We ran GGA-PBEsol on the (0001) surface of C40 VSi2 [P6422] (10.6 Å film) and found that its mean density of states in a window of roughly ±0.2 eV centred on EF is 0.637 states/eV per atom, its degree of spin polarisation around EF is -6.33 % and its largest on-site spin moment is 1.094 μB.

We ran GGA-PBE on PtNa2 (10-10) [P63/mmc] (film thickness 4.2 Å) and found that its work function φ is 2.00 eV.

We ran LDA on the (001) facet of low cristobalite (SiO2) (film thickness 12.4 Å) and found that its electron affinity (EA) is 4.78 eV. In the lab, SiO2 (phase not stated) shows an electron affinity of 0.9 eV.

We ran GGA-PBEsol on indium replacing germanium (4-fold site) in gamma-Ge3N4 (x_In = 8.33%) (remark: doubtful: the moment doesn't fit the electron count, so bands are partly filled on this k-mesh) and found that its total magnetic moment per cell is 0.828 μB and its largest on-site spin moment is 0.081 μB.

When arsenic replacing tellurium in GaLi5N2Te [P4/mmm] (1-in-4 replacement) is calculated with SevenNet-0 (machine-learned potential), the energy of substitution is 0.14 eV.

When NbSiAs [P4/nmm] is calculated with r²SCAN, the mean density of states in a window of roughly ±0.2 eV centred on EF is 0.189 states/eV per atom.

When a neutral tin vacancy in SnCSi6 [R3m] (simulation box of 32 atoms) is calculated with SCAN, the mean density of states in a window of roughly ±0.4 eV centred on EF is 0.213 states/eV per atom.

When a sheet of GeSb2Te4 [R3m] (1-layer-thick film) is calculated with rev-vdW-DF2 (remark: doubtful), the electron affinity (EA) is 4.37 eV.

When the (110) surface of ScVMnCo [P4mm] (6.2 Å film) is calculated with AM05 (remark: doubtful), the work function φ is 3.55 eV.

We ran r²SCAN on a neutral Nb vacancy in a sheet of NbS2 (36-atom cell, S-rich) and found that its formation enthalpy is 2.54 eV.

When ZnMgO2 [I41/amd] is calculated with SevenNet-0+D3(BJ) (machine-learned potential), the average volume per atom is 9.6 Å^3/atom.

We ran RPBE on a neutral O vacancy (4-fold site) in Al3InO6 [R3] (40-atom cell, from the pure elements) (remark: doubtful: it includes the strain energy of another functional's geometry) and found that its formation enthalpy is 4.03 eV.

When NbYN2S (11-20) [P-6m2] (film thickness 5.5 Å) is calculated with GGA-PBE (remark: doubtful: it includes the strain energy of another functional's geometry), the E_surf is 0.81 J/m2.

When chalcopyrite AlAgS2 (110) (film thickness 8.0 Å) is calculated with PW91, the E_vac − E_VBM is 6.13 eV.

We ran GGA-PBE on NbAs2 [C2/m] and found that its average volume per atom is 18.3 Å^3/atom. When it is measured, the volume is 18.01 Å³/atom (295 K, diffraction).

When D023 TiAl3 [I4/mmm] is calculated with GGA-PBE, the mean density of states in a window of roughly ±0.2 eV centred on EF is 0.351 states/eV per atom.

We ran LDA on TiGeSi (100) [Fdd2] (film thickness 3.7 Å) and found that its work function φ is 4.07 eV.

When a sheet of BiSbSeTe2 [Pm] (2 layers thick) is calculated with HSE06@PBE (remark: doubtful), the E_vac − E_VBM is 5.51 eV.

We ran MACE-MPA-0 (machine-learned potential) on anatase-type SnO2 and found that its compression modulus is 120 GPa. As measured, SnO2 (P42/mnm) has a bulk modulus of 205 GPa.

When GeSi2N4 (010) [P21/m] (film thickness 5.9 Å) is calculated with PBE0@PBE, the calculated direct gap Eg,dir is 3.727 eV.

When a sheet of GaAl2In3Se6 is calculated with HSE06 (remark: doubtful: it includes the strain energy of another functional's geometry), the mixing energy relative to isostructural InGaSe2 and InAlSe2 sheets is -3.011 meV per atom.

When CdHgTe2 [P-4m2] is calculated with PET-MAD-S 1.6 (machine-learned potential), the average volume per atom is 35.4 Å^3/atom.

We ran LDA on germanium replacing phosphorus (next to 3 Al and 1 In) in AlIn2N2P [P3m1] (1-in-6 replacement) and found that its mean density of states in a window of roughly ±0.4 eV centred on EF is 0.125 states/eV per atom.

We ran revPBE+D3 on the (11-20) surface of Cd3SeTe2 [P3m1] (6.9 Å film) and found that its calculated band-gap energy is 1.56 eV.